Computed values

With GFN1-xTB (tight binding), we obtain for rhombohedral GeSi<sub>2</sub>C<sub>2</sub> (space group #160) (-0.8% biaxial strain in the (0001) plane) a near-Fermi-level density of states (DOS, window half-width ≈ 0.2 eV) of 0.146 states/eV per atom.
Calculations on Zn2SnGeO6 (space group R3) (+0.8% biaxial strain in the (0001) plane) with rigid-ion Morse (force field) yield a cell volume per atom of 10.3 Å^3/atom.
Calculations on monoclinic Cu<sub>5</sub>Al<sub>3</sub> (space group #10) with revTPSS yield a near-Fermi-level density of states (DOS, window half-width ≈ 0.2 eV) of 0.234 states/eV per atom.
Calculations on tetragonal ZnMg<sub>2</sub>O<sub>3</sub> (space group #123) with rev-vdW-DF2 yield a cell volume per atom of 15.5 Å^3/atom.
With LDA, we obtain for β-In<sub>2</sub>Se<sub>3</sub> (space group #166) a cell volume per atom of 23.9 Å^3/atom. Measurements on it find a volume of 27.85 Å³/atom (diffraction).
With LDA, we obtain for cubic SnMn<sub>2</sub>Fe (space group #225) a magnetic moment of 1.96 μB/atom. Experimentally, SnMn2Fe (alloy, P63/mmc) has a saturation moment per atom of 1.045 μB (5 K, neutron powder diffraction).
With r2SCAN+D3(BJ), we obtain for Ga2AlPAs2 (space group I-4m2) a calculated VBM–CBM gap of 1.80 eV.
Calculations on a two-dimensional crystal of WNbS<sub>2</sub>Te<sub>2</sub> (+0.5% biaxial strain in its plane) with r2SCAN yield a calculated VBM–CBM gap of 0.00 eV.
With r2SCAN, we obtain for hexagonal WMoS<sub>2</sub>Se<sub>2</sub> (space group #187) (remark: doubtful: it includes the strain energy of another functional's geometry) a formation energy of -0.81 eV atom⁻¹.
With MACE-MPA-0 (machine-learned potential), we obtain for rhombohedral ordered In<sub>0.5</sub>Al<sub>1.5</sub>O<sub>3</sub> (space group #148) (remark: without LO-TO splitting) a highest phonon wavenumber at q = 0 (without LO–TO splitting) of 735 cm⁻¹.
With r2SCAN, we obtain for rock-salt BiSc a D<sub>calc</sub> of 7.755 g/cm^3, an avg. NN distance r<sub>NN</sub> of 3.007 Å, an a-axis lattice constant of 6.014 Å and a ⟨d⟩ from the Bi site to its 6 NNs of 3.007 Å. Experimentally, it has a = 5.95 Å (NaCl type).
Calculations on ordered Mg0.5Zn0.5Sn0.5Ge0.5O3 (space group R3) (at 6 GPa) with PBEsol yield an effective mass of electrons of 0.26 m₀.
Calculations on trigonal GaB<sub>2</sub>N<sub>2</sub>P (space group #156) (at 5 GPa) with LDA (remark: without LO-TO splitting) yield a highest phonon wavenumber at q = 0 (without LO–TO splitting) of 1129 cm⁻¹.
Calculations on Sn4GeS5Se5 (space group P3m1) with PET-OMat-S+D3(BJ) (machine-learned potential) yield a bulk modulus B of 36 GPa.
With HSE06@PBE, we obtain for cubic ordered Mg<sub>0.75</sub>Cd<sub>0.25</sub>O (space group #221) (+2% biaxial strain in the (001) plane, other dimensions held) a calculated smallest direct gap of 4.391 eV.
Calculations on SiS2 (space group P63/mmc) with LDA (VWN) yield a near-Fermi-level density of states (DOS, window half-width ≈ 0.2 eV) of 0.169 states/eV per atom.
With PBE+D3(BJ), we obtain for PbBi6Te10 (space group R-3m) (-2.25% biaxial strain in the (0001) plane, other dimensions held) an elastic strain energy of 11.66 meV per atom and an average in-plane normal stress (+ tensile, − compressive) of -2.433 GPa.
With rev-vdW-DF2, we obtain for rhombohedral SnMnCl<sub>6</sub> (space group #146) (+3% biaxial strain in the (0001) plane) a magnetic moment of 0.62 μB/atom.
Calculations on cubic Ag<sub>3</sub>Mg (space group #221) (on the lattice of MgPd3) with AM05 yield a near-Fermi-level density of states (DOS, window half-width ≈ 0.2 eV) of 0.248 states/eV per atom and a mean Fermi velocity ⟨v<sub>F</sub>⟩ of 12.55 10⁵ m/s.
Calculations on hexagonal ordered W<sub>0.5</sub>Mo<sub>0.5</sub>S<sub>2</sub> (space group #187) (-2.4% biaxial strain in the (0001) plane) with PBE+D3(BJ) yield a static ε<sub>r</sub> of 12.2.
With PBE+D3(BJ), we obtain for monoclinic TaBiBr<sub>8</sub> (space group #10) a bulk modulus B of 15 GPa.
Calculations on CuAl3 (space group R-3m) (+1.5% biaxial strain in the (11-20) plane, other dimensions held) with PBE yield a calculated VBM–CBM gap of 0.00 eV.
Calculations on a two-dimensional crystal of PbSe with optB88-vdW yield an ionization energy of 4.70 eV.
With r2SCAN, we obtain for monoclinic ordered W<sub>0.125</sub>Mo<sub>0.875</sub>N (space group #8) (-1.5% biaxial strain in the (010) plane) a maximum distance from Mo to its first-shell neighbors of 2.238 Å and a perpendicular strain ε<sub>⊥</sub> along the (010) normal of 1.624 %.
With PBE, we obtain for SnGeSi6 (space group P-42m) (+1.5% uniaxial strain along [110]) an a-axis lattice constant of 5.683 Å, a c-axis lattice parameter of 5.621 Å, a D<sub>calc</sub> of 3.292 g/cm^3, an avg. NN distance r<sub>NN</sub> of 2.426 Å, a d<sub>min</sub>(Ge–first shell) of 2.441 Å and a maximum distance from Ge to its first-shell neighbors of 2.452 Å.
With LDA, we obtain for monoclinic Al<sub>2</sub>NiPt (space group #4) (+1.6% biaxial strain in the (010) plane) a calculated VBM–CBM gap of 0.00 eV.
With PET-OMat-S (machine-learned potential), we obtain for monoclinic Al<sub>2</sub>In<sub>2</sub>ScN<sub>5</sub> (space group #12) a shear modulus (VRH average) of 115.2 GPa, an aggregate Young's modulus Y (VRH) of 287.7 GPa, an isotropic Poisson ratio (VRH) of 0.249, a v<sub>L</sub> (polycrystal) of 7.555 km s⁻¹, a shear sound speed (polycrystalline) of 4.366 km s⁻¹ and a θ<sub>D</sub> from elastic constants of 649.7 K.
With HSE06@PBE, we obtain for GaAlO3 (space group R32) a calculated VBM–CBM gap of 5.85 eV. Experimentally, GaAlO3 (alloy, R-3c) has a band gap of 6.45 eV (film, XPS energy-loss onset).
Calculations on cubic CdO (space group #225) with PBE yield a bulk modulus B of 127 GPa. Measurements on CdO (Fm-3m) find a bulk modulus of 140 GPa.
Calculations on tetragonal AlGa<sub>2</sub>As<sub>3</sub> (space group #115) (+1.5% biaxial strain in the (110) plane) with PBE+D3(BJ) yield a calculated smallest direct gap of 0.618 eV.
Calculations on orthorhombic Sn<sub>2</sub>GeSiO<sub>8</sub> (space group #65) (+1.5% uniaxial strain along [010], other dimensions held) with PBEsol (remark: doubtful: the differences between the cells may be largely numerical noise or rounding) yield an effective mass of electrons of 0.22 m₀.
Calculations on hexagonal AgBaAs (space group #194) (+1.5% uniaxial strain along [0001]) with PBE yield a cell volume per atom of 28.8 Å^3/atom. Experiment gives unstrained AgBaAs (P63/mmc) a volume of 27.32 Å³/atom (diffraction).